compound & space group & case & method & result & experiment \\
\hline
monazite LaPO$_{4}$ & - & - & r²SCAN+rVV10 & bulk elastic modulus 122 GPa & bulk modulus 117 GPa (polycrystal) \\
BeZn8In7P8S8 & R3m & - & B3LYP & formation energy -0.62 eV per atom & - \\
LaNi$_{2}$Rh$_{3}$ (20$\bar{2}$1) & P6/mmm & spin polarisation off & DFT (r2SCAN) & surface energy γ 1.94 J/m² & - \\
FeB-type TiSi & Pnma & - & DFT (r2SCAN) & lowest plasma frequency ω$_{p}$ along any direction 2.43 eV; ħω_p (largest principal component) 2.51 eV; unscreened plasma frequency along a 2.43 eV; plasma frequency along the b axis 2.51 eV; c-axis plasma energy ħω_p 2.46 eV; root mean square Fermi velocity 3.81 10⁵ m/s & - \\
ScSbSe$_{3}$ & P2$_{1}$/m & - & r²SCAN+D4 & V/N 26.5 A^3/atom & - \\
BiPdS (210) & P2$_{1}$3 & - & DFT (r2SCAN) & vacuum work function 4.72 eV & - \\
BaZn$_{11}$ & I4$_{1}$/amd & - & DFT (r2SCAN) & modulus of rigidity 58 GPa; modulus of elasticity in tension 139 GPa & - \\
ErBi$_{2}$O$_{4}$Cl & P4/mmm & - & hybrid DFT (HSE06) & V/N 16.5 A^3/atom & volume 16.37 Å³/atom (diffraction) \\
ScPt$_{8}$ & I4/mmm & - & DFT (r2SCAN) & magnetic moment per atom 0.00 μB/atom & - \\
In$_{7}$Te$_{10}$ & R32 & Na interstitial (Na$_{i}$) & r²SCAN+rVV10, against HSE06's band edges & donor transition level below the conduction band minimum 0.31 eV; acceptor level above the VBM 1.41 eV; ionization energy of the deepest defect level, measured from the nearer band edge 0.31 eV & - \\
Fe$_{3}$Al$_{2}$Si$_{4}$ & Cmcm & pair: Al Si & PET-OMATPES, in a cluster expansion on structures that the potential relaxed and DFT didn't & critical temperature for disordering predicted by a machine-learned interatomic potential's cluster expansion 1500 K; fraction of antisite defects at 1000 K (ML potential cluster expansion) 14.3 %; ordering energy from an MLIP-based cluster expansion 65 meV per atom & - \\
Ti$_{5}$VC$_{3}$ (010) & C2/m & - & DFT (r2SCAN) & vacuum work function 3.45 eV & - \\